DFT results

| Formula | Symmetry | Case | Theory | Volume [Å³/atom] | expt. |
|---|---|---|---|---|---|
| Si₅C₃Ge₂ | #119 | (001) plane strained biaxially by -1.6% | PBEsol | 13.5 | - |
| alpha-tungsten(VI) oxide | #129 | (001) plane strained biaxially by -0.8% | LDA | 13.5 | unstrained WO3 (P4/nmm): volume = 13.83 Å³/atom (diffraction) |